Simulation summary

Hg3Se4Zn (R3m) (+2% biaxial strain in the (11-20) plane, other dimensions held) was studied in r2SCAN+D4, where its E_strained − E_unstrained equals 8.203 meV/atom and its mean biaxial stress (tension positive) equals 2.292 GPa.
Within DFT-PBEsol, GeO6Ti2 (P-31m) is found to have a hole effective mass (harmonic mean over directions) of 0.976 m_0, a Voigt–Reuss–Hill shear modulus of 133.1 GPa, an E_Hill of 335.9 GPa, an elastic constant C11 of 429.1 GPa and an elastic constant C12 of 156.7 GPa.
AgCoP (F-43m) (on the lattice of RhCoP) was studied in DFT (r2SCAN), where its softest optical mode frequency at q = 0 (negative if unstable) equals 247.3 cm-1.
LaSSeY (Cm) was studied in hybrid DFT (HSE06), where its N(E) within ~0.4 eV of E_F equals 0.348 states/eV per atom.
BaO2Zn (P3121) (-2.4% uniaxial strain along [0001]) was studied in DFT (r2SCAN), where its unit cell dimension a equals 5.926 Å, its unit cell dimension c equals 6.568 Å, its D_calc equals 5.853 g/cm3, its average distance from each atom to its closest neighbor equals 2.105 Å, its shortest Zn–neighbor distance in the first coordination shell equals 1.919 Å and its longest Zn bond length in the first coordination shell equals 2.017 Å. Experiment gives unstrained BaO2Zn (hexagonal, distorted low-quartz type, P3121) a = 5.927 Å.
Within DD-r2SCANH, CuAu-ordered GaInP2 (P-4m2) (-0.5% uniaxial strain along [001]) is found to have a calculated E_g of 1.83 eV. When unstrained GaInP2 (alloy, F-43m) is measured, the band gap is 1.9 eV (295 K).
GaPt3 (R-3m) was studied in hybrid DFT (HSE06), where its calculated E_g equals 0.00 eV.
Within DFT (r2SCAN), ZrVSn (P4/nmm) is found to have a volume per atom of 19.5 A^3/atom.
AgAu4Sn3 (Pmm2) (+1% uniaxial strain along [001]) was studied in DFT-PBEsol (remark: without LO-TO splitting), where its highest Γ-point phonon frequency equals 177 cm-1.
BeSe2Zn (P-4m2) was studied in DFT-PBEsol, where its calculated E_g equals 2.36 eV.
Ba2CrNbO6 (Fm-3m) was studied in MS1 (remark: not the ground state), where its effective mass of electrons equals 0.63 m_0.
Cu5W (R32) was studied in hybrid DFT (HSE06), where its softest optical mode frequency at q = 0 (negative if unstable) equals 84.31 cm-1.
YBiO4 (P2/c) was studied in DFT-PBEsol (remark: doubtful), where its mean electronic dielectric constant ε_∞ equals 6.645, its average lattice thermal conductivity at 300 K equals 3.449 W/(m K), its isotropic average of the lattice thermal conductivity tensor at 300 K in the absence of isotopic disorder equals 3.450 W/(m K) and its n_∞ (orientational average) equals 2.578.
AsBe2Ge2P3 (C2) was studied in optB86b-vdW, where its volume per atom equals 18.2 A^3/atom.
AlCu2Hf (Fm-3m) (on the lattice of TiCu2Al) was studied in optB88-vdW, where its calculated E_g equals 0.00 eV.
RuV5 (Cmmm) (+1.5% biaxial strain in the (100) plane) was studied in DFT (r2SCAN), where its volume per atom equals 13.3 A^3/atom.
Within rVV10, hexagonal GeSb4Te7 (P-3m1) (-0.75% uniaxial strain along [11-20]) (remark: without LO-TO splitting) is found to have a highest Γ-point phonon frequency of 160 cm-1.
Within CHGNet 0.3.0+D3(BJ) (machine-learned potential), FeKLu2O6 (R-3) is found to have a bulk modulus of 77 GPa.
Within MACE-MPA-0+D3(BJ) (machine-learned potential), Ge3N4 (P31c) (+2.4% uniaxial strain along [11-20]) is found to have an E_strained − E_unstrained of 4.734 meV/atom and a uniaxial stress σ (positive in tension) of 5.090 GPa.
Within TPSS, Ba2Bi2O2S3 (C2/m) (remark: doubtful: it includes the strain energy of another functional's geometry) is found to have an E_f of -1.61 eV/atom.
As2NiTi6 (P-62m) was studied in r2SCAN+SOC, where its volume per atom equals 15.5 A^3/atom.
Within DFT (LDA), Se3Sn5Te2 (Immm) (remark: doubtful: it includes the strain energy of another functional's geometry) is found to have an E_f of -0.33 eV/atom.
Al3Co2Mn (P4/mmm) was studied in AM05, where its E_f equals -0.50 eV/atom.
CoFe2Pt5 (I4/mmm) was studied in PET-OMat-S (machine-learned potential), where its volume per atom equals 14.3 A^3/atom.